* Cd4Zn2S3Te3 (Cm), +0.5% biaxial strain in the (001) plane: DFT-PBEsol volume 27 Å^3/atom
* WPt5 (P4/mmm), at 16 GPa: DFT-r2SCAN volume 15 Å^3/atom
* Na4Y2ScInSe8 (C2/m): DFT-PBEsol volume 24 Å^3/atom
* ZrTiIr4Cu2 (P4/mmm), -2% biaxial strain in the (100) plane: MACE-MPA-0 (machine-learned potential) volume 14 Å^3/atom
* Ge7S5Se2 (C2/m): MACE-MPA-0 (machine-learned potential) volume 21 Å^3/atom
* FeNi3 (P4/mmm): DFT-PBEsol (remark: not the ground state) volume 11 Å^3/atom [lab value: FeNi3 (Pm-3m): volume = 11.14 Å³/atom (diffraction)]
* Cd4HgTe2Se3 (Cm), +1.5% biaxial strain in the (100) plane: DFT-r2SCAN volume 32 Å^3/atom
* SrIr2O6 (P-31m), +0.75% uniaxial strain along [0001]: MACE-MPA-0 (machine-learned potential) volume 15 Å^3/atom